* Ca2GeRhSn [C2/m], neutral Ca vacancy (6-fold site), periodic cell with 30 atoms: PBEsol density of states within about 0.4 eV of the Fermi level 0.502 states/eV per atom
* magnesium molybdate [No. 63], neutral Cu at an interstitial site ($\mathrm{Cu_{i}}$), 36-atom cell: r2SCAN+rVV10 net spin moment of the cell 1 μB, largest spin moment on one atom 0.451 μB
* NiPS [No. 14], (010) face, 10.9 Å film: HISS (remark: doubtful) electron affinity 5.79 eV
* AgW$_5$ [No. 65], (100) face, 9.1 Å film: WC (remark: doubtful: it includes the strain energy of another functional's geometry) surface energy 2.94 J/m²
* ordered Ga$_{0.8}$Al$_{0.2}$P$_{0.2}$Sb$_{0.8}$ [No. 8]: r2SCAN calculated band gap 0.00 eV
* PdIr$_2$Fe [No. 160], (11-20) face, 8.1 Å film: HSE06 (remark: doubtful: it includes the strain energy of another functional's geometry) surface energy 2.05 J/m²
* BiPt$_2$Y$_2$ [No. 127]: r2SCAN (remark: doubtful) density of states within about 0.2 eV of the Fermi level 0.391 states/eV per atom
* argutite (germanium(IV) oxide), (100) face, 4.4 Å film: PBEsol ionization potential 8.61 eV
* Cu$_2$AgPS$_4$ [No. 31], Mn substitutional on Ag ($\mathrm{Mn_{Ag}}$), 1 in 4: PBEsol net spin moment of the cell 4 μB, largest spin moment on one atom 3.425 μB
* Zn$_9$PdRh$_2$ [No. 123], neutral Zn vacancy ($\mathrm{V_{Zn}}$) (site 4 of 4), 48-atom cell: HSEsol density of states within about 0.4 eV of the Fermi level 0.326 states/eV per atom
* GaPd$_2$BaSb [No. 129]: PET-OMAD-S (machine-learned potential) (remark: without LO-TO splitting) top optical phonon 183 cm⁻¹
* Pt$_2$Co$_3$Fe$_5$ [No. 123]: PBEsol bulk modulus 217 GPa
* Ru$_4$Ca$_4$B$_3$C [No. 107]: HISS calculated band gap 0.00 eV
* ordered Cd$_{0.625}$Hg$_{0.375}$Te [No. 81], neutral Cd vacancy ($\mathrm{V_{Cd}}$) (site 1 of 4), 32-atom cell, from the pure elements: HSE06 (remark: doubtful: it includes the strain energy of another functional's geometry) defect formation energy 3.17 eV
* ZnAuNi$_2$, slab model of the (100) surface, about 8 Å thick (on the ordered crystal's own axes), with Ag for the outermost Au: HSE06 (remark: doubtful: the run may have ended in a false, metastable or unconverged electronic or spin state) spin polarisation near the Fermi level -8.65 %
* SrInN [P4/nmm], (100) surface, 5.8 Å film: PBEsol (remark: doubtful) density of states within about 0.2 eV of the Fermi level 0.223 states/eV per atom
* SnPbSr$_2$O$_6$ [No. 14], (010) face, 11.8 Å film: HSE06 calculated smallest direct gap 2.119 eV
* Ga$_5$IrZr$_3$ [No. 189], (10-10) face, 23.0 Å film: r2SCAN+SOC density of states within about 0.2 eV of the Fermi level 0.340 states/eV per atom
* Pd$_3$Te$_2$ [No. 63], (100) face, 5.8 Å film: BEEF-vdW density of states within about 0.2 eV of the Fermi level 0.469 states/eV per atom
* GaFe$_4$Ti$_3$ [No. 123], (110) face, 10.3 Å film: MACE-MPA-0 (machine-learned potential) surface energy 2.12 J/m²
* K2H2FeOF5 [C2/c]: r2SCAN lattice constant a 9.720 Å, lattice constant b 7.893 Å, lattice constant c 7.846 Å
* PdMo$_2$V$_3$ [No. 123], (101) face, 8.7 Å film: PET-OMat-S (machine-learned potential) surface energy 2.47 J/m²
* Ga$_3$In$_2$NiY$_3$ [No. 157], Al substitutional on Ga ($\mathrm{Al_{Ga}}$), 1 in 9: LDA density of states within about 0.4 eV of the Fermi level 0.423 states/eV per atom
* NiCo$_3$Fe$_4$ [No. 47], neutral Co vacancy ($\mathrm{V_{Co}}$) (14-fold site), 32-atom cell: r2SCAN (remark: doubtful: the result may have an error that comes from the set-up or the analysis) mean outward shift of the defect site's first shell of neighbours -0.032 Å
* Al$_2$GaCu$_9$ [No. 123], Cd substitutional on Al ($\mathrm{Cd_{Al}}$), 1 in 8: r2SCAN density of states within about 0.4 eV of the Fermi level 0.277 states/eV per atom
* Ba$_2$Se$_3$ [No. 36], (010) face, 4.4 Å film: HSE06 calculated band gap 2.87 eV
* Au$_7$K$_4$Ge$_2$ [No. 166], Si substitutional on Ge ($\mathrm{Si_{Ge}}$), 1 in 4: N12 density of states within about 0.4 eV of the Fermi level 0.243 states/eV per atom
* Au$_2$Ni [No. 12]: r2SCAN (remark: doubtful: it includes the strain energy of another functional's geometry) energy of formation 0.08 eV per atom
* L12 PdCu3 [Pm-3m], Au substituting for Cu, 16.7% Au: LDA density of states within about 0.4 eV of the Fermi level 0.322 states/eV per atom
* kotulskite (palladium monotelluride) [No. 194]: HSE06 (remark: doubtful) density of states within about 0.4 eV of the Fermi level 0.360 states/eV per atom
* 3R-silver aluminium oxide, (10-10) face, 5.8 Å film: HSE06 calculated band gap 0.00 eV [observed: bulk AgAlO2 (3-layer polytype, R-3m): band gap 3.2 eV (powder, diffuse reflectance)]
* ilmenite-type zinc metagermanate, Rh substitutional on Zn ($\mathrm{Rh_{Zn}}$), 1 in 8: HSE06 (remark: doubtful: it includes the strain energy of another functional's geometry) substitution energy 2.95 eV